DFT results

Calculations on SrGaSnH (No. 156) with r²SCAN yield an atomic volume of 22.1 Å³/atom. When it is measured, the volume is 22.59 Å³/atom (diffraction). Calculations on Li4Zn3Ga (P-4m2) with r²SCAN yield an atomic volume of 14.2 Å³/atom.